Calculated properties

formula & space group & theory & volume [Å³/atom] & expt. \\
\hline
ordered Ge$_{0.5}$Si$_{0.5}$O$_{2}$ & No. 20 & DFT-PBE & 15.3 & - \\
ordered Sn$_{0.5}$Si$_{0.5}$C & No. 115 & PET-OMAD-S (machine-learned potential) & 12.9 & - \\
ScBaO$_{2}$F & No. 123 & r²SCAN+rVV10 & 14.4 & - \\
zinc-blende GaP & F-43m & DFT (r2SCAN) & 20.6 & volume = 20.24 Å³/atom (diffraction) \\
CuAl$_{2}$ & No. 71 & MACE-MPA-0 (machine-learned potential) & 14.6 & CuAl2 (I4/mcm): volume = 14.96 Å³/atom (diffraction) \\
ordered Cs0.5KRb0.5NO8Br & C222, no. 21 & DFT-PBE & 18.0 & - \\
ordered MgS$_{0.5}$Te$_{0.5}$ & No. 156 & DFT-PBEsol & 27.5 & - \\
GaIn$_{2}$As$_{3}$ & No. 119 & DFT (LDA) & 25.6 & - \\